{"compound": "Rb2BrCl", "space_group": "P4/mmm", "method": "GW (G₀W₀@LDA)", "calculated lowest direct bandgap [eV]": 6.826}
{"compound": "N4Si2Zr", "space_group": "R3m, no. 160", "method": "HSE06@PBE", "calculated lowest direct bandgap [eV]": 3.519}
{"compound": "AlNbO4", "space_group": "P-42_1m, no. 113", "method": "r2SCAN meta-GGA", "calculated lowest direct bandgap [eV]": 3.248}
{"compound": "Mg4O7Zn3", "space_group": "R3m, no. 160", "method": "mBJ", "calculated lowest direct bandgap [eV]": 4.195}
{"compound": "PbMgSeTe", "space_group": "P3m1", "system": "at 3 GPa", "method": "HSE06 hybrid DFT", "calculated lowest direct bandgap [eV]": 1.632}
{"compound": "MgSe2Zn", "space_group": "R3m, no. 160", "method": "GGA-PBEsol", "calculated lowest direct bandgap [eV]": 1.573}
{"compound": "MgO2Zn", "space_group": "P-4m2, no. 115", "system": "(001) in-plane biaxial strain of +2%", "expt.": "MgO2Zn (alloy, P63mc): band gap 4.5 eV (film)", "method": "GW (G₀W₀@PBE)", "calculated lowest direct bandgap [eV]": 3.542}
{"compound": "CuPt-ordered InGaP2", "space_group": "R3m", "system": "at 1.5 GPa", "expt.": "InGaP2 (CuPt-ordered, R3m) at ambient pressure: band gap 1.8 eV (298 K, approximate, spontaneously ordered sample)", "method": "HSE06@PBE", "calculated lowest direct bandgap [eV]": 1.564}
{"compound": "ZrHf2S4Se2", "space_group": "P3m1", "system": "+0.5% biaxial strain in the (0001) plane", "method": "r2SCAN+rVV10", "calculated lowest direct bandgap [eV]": 1.519}
{"compound": "AlGaIn2N4", "space_group": "I-4, no. 82", "system": "biaxially strained by +3% in the (001) plane, cell otherwise fixed", "method": "PBE0@PBE", "calculated lowest direct bandgap [eV]": 2.234}
{"compound": "C5Si4Ti", "space_group": "R3m, no. 160", "method": "GFN1-xTB (tight binding)", "calculated lowest direct bandgap [eV]": 0.902}
{"compound": "CuGaBr4", "system": "sheet, +4% biaxial strain in its plane", "method": "GGA-PBE", "calculated lowest direct bandgap [eV]": 0.397}